Computed values

crystal  space group  system  measured  functional  volume [Å^3/atom]
ordered Cd₀.₅Mg₀.₅S₀.₂₅Te₀.₂₅Se₀.₅  Amm2, No. 38  -  -  PET-MAD-S 1.6 (machine-learned potential)  28.2
CaPbTi2O6  Amm2  -  -  PET-OMAD-S (machine-learned potential)  12.4
Mg4ZnSe5  R3m  -  -  HISS  25.4
VNi  P2<sub>1</sub>/m, #11  +1.6% uniaxial deformation along [010]  -  SevenNet-l3i5 (machine-learned potential)  11.8
Ti<sub>3</sub>C<sub>2</sub>Ge MAX phase  -  biaxially strained by -0.8% in the (0001) plane  -  r2SCAN meta-GGA  12.1
Zn₄CuGaAs  P4/mmm, tetragonal  -  -  DFT (PBEsol)  15.5
ordered Hf<sub>3</sub>Te<sub>0.5</sub>Se<sub>1.5</sub>  Amm2, #38  -  -  rVV10  23.1
Ag2CdGeTe2Se2  C2  +0.75% biaxial strain in the (100) plane  -  DFT (PBEsol)  28.4
CuPdAs  P4/nmm, #129  -  -  r2SCAN meta-GGA  14.9
3R-MoS<sub>2</sub>  R3m, #160  -  volume 17.61 Å³/atom (diffraction)  HSE06+D3(BJ)  16.5
YSF  P-6m2, #187  -  YSF (P63/mmc): volume 19.75 Å³/atom (diffraction)  r2SCAN meta-GGA  16.8
rhombohedral graphite (C)  R-3m, #166  -  volume 8.74 Å³/atom (diffraction)  r2SCAN+rVV10  8.7